First-principles data

We ran HISS+SOC on CdSn$_{2}$Se$_{2}$Te (P3m1, No. 156) (biaxially strained by +1.5% in the (0001) plane) and found that its cell volume per atom is 28.9 Å3/atom. We ran DFT-r2SCAN on TiSi2C3 (P3m1) (at 20 GPa) and found that its unit-cell edge length a is 3.058 Å, its lattice parameter c is 7.658 Å, its density is 3.751 g/cm3, its mean NN distance is 1.860 Å, its shortest C–neighbor distance in the first coordination shell is 1.830 Å and its longest C bond length in the first coordination shell is 2.019 Å. When γ-TiAl (P4/mmm) is calculated with DFT-HSE06, the mean density of states in a window of roughly ±0.2 eV centred on E$_{F}$ is 0.486 states/eV per atom and the Fermi velocity averaged over the Fermi surface is 6.452 10⁵ m/s. When MgCrF6 (R-3) is calculated with DFT-HSE06, the ΔH$_{f}$ is -3.03 eV per atom. We ran AM05+U on MgZn$_{5}$O$_{6}$ (P$\bar{3}$m1, No. 164) (pressure: 12 GPa) and found that its calculated electronic band gap is 2.63 eV. When HfIr$_{5}$Al$_{4}$ (P4/mmm, No. 123) is calculated with HISS, the mean density of states in a window of roughly ±0.2 eV centred on E$_{F}$ is 0.125 states/eV per atom. When ZnCd$_{2}$ (Fm$\bar{3}$m, No. 225) is calculated with optB88-vdW, the longitudinal sound speed in the polycrystalline material is 2.871 km s⁻¹, the transverse elastic wave velocity in the polycrystal is 1.282 km s⁻¹ and the Debye temperature Θ$_{D}$ from the average sound velocity is 152.6 K. We ran HISS on WTaC$_{2}$ (Pmm2, No. 25) (remark: without LO-TO splitting) and found that its ω$_{max}$(Γ) is 674 1/cm. When SrCaZnS$_{3}$ (C2/c, No. 15) is calculated with M08-HX, the calculated electronic band gap is 5.60 eV. When Sr$_{3}$Ca$_{3}$SnS$_{8}$ (R$\bar{3}$m, No. 166) is calculated with SevenNet-0 (machine-learned potential), the cell volume per atom is 26.6 Å3/atom. When RbZnSb (P$\bar{6}$m2, No. 187) is calculated with PET-MAD-S 1.6 (machine-learned potential), the ΔH$_{f}$ is -0.52 eV per atom. We ran DFT-r2SCAN on InPS$_{3}$ (Immm, No. 71) (remark: doubtful) and found that its average electron effective mass is 0.77 m_e. When TaNb2TiN4 (P3m1) is calculated with DFT-PBEsol (remark: without LO-TO splitting), the ω$_{max}$(Γ) is 632 1/cm. When InPd (P6$_{3}$/mmc, No. 194) is calculated with rev-vdW-DF2, the ΔH$_{f}$ is -0.39 eV per atom. Experimentally, InPd (Pm-3m) has a formation enthalpy of -122.8 kJ/mol (powder, 320 K, liquid-tin solution calorimetry). When CoAu$_{3}$ (P4/mmm, No. 123) is calculated with DFT-PBEsol (remark: not the ground state), the C12 is 140.2 GPa, the C13 is 162.4 GPa, the C33 is 191.9 GPa, the C44 is 46.09 GPa, the highest spin moment of any atom is 1.815 μ_B and the ν$_{H}$ is 0.403. We ran mBEEF on CuIn4AlTe8 (P-42m) and found that its hole effective mass m$_{h}$* harmonically averaged over directions is 0.324 m_e. We ran WC on AgCl (silver monochloride) (P6$_{3}$/mmc, No. 194) and found that its cell volume per atom is 19.7 Å3/atom. When AgCl (Fm-3m) is measured, the volume is 21.33 Å³/atom (diffraction). When Ti2TaMoC4 (P2/m) is calculated with WC, the mean density of states in a window of roughly ±0.2 eV centred on E$_{F}$ is 0.362 states/eV per atom. We ran DFT-HSE06 on Sc$_{2}$IrCu (Fm$\bar{3}$m, No. 225) (biaxially strained by +1.6% in the (110) plane) and found that its calculated electronic band gap is 0.00 eV. We ran LAK on ZnSiP$_{2}$ (zinc silicon diphosphide) (P$\bar{4}$m2, No. 115) and found that its ΔH$_{f}$ is -0.38 eV per atom. In experiments on ZnSiP2 (I-42d), the formation enthalpy is -123.9 kJ/mol. When LaMoO4 (C2/c) is calculated with vdW-DF2, the calculated electronic band gap is 0.00 eV. We ran DFT-PBEsol on Hf$_{2}$PdN (R$\bar{3}$m, No. 166) and found that its lowest optical-branch frequency at the BZ center (negative for an imaginary mode) is 86.15 1/cm, its phonon-limited basal-plane resistivity at 300 K is 25.61 μΩ-cm, its phonon resistivity ρ$_{ph}$ parallel to c at T = 300 K is 66.77 μΩ-cm, its EPC constant λ is 0.526 and its electronic mean free path ℓ at 300 K is 4.130 nm. When MgLaPd$_{2}$Si (I$\bar{4}$m2, No. 119) (in the MgLaPd$_{2}$Ga lattice) is calculated with DFT-r2SCAN, the ρ × λ parallel to the c axis is 22.27 10⁻¹⁶ Ω m². We ran DFT-PBEsol on Li$_{2}$PbGeS$_{4}$ (I$\bar{4}$2m, No. 121) (under uniaxial strain of +2.4% in the [001] direction) and found that its cell volume per atom is 20.5 Å3/atom.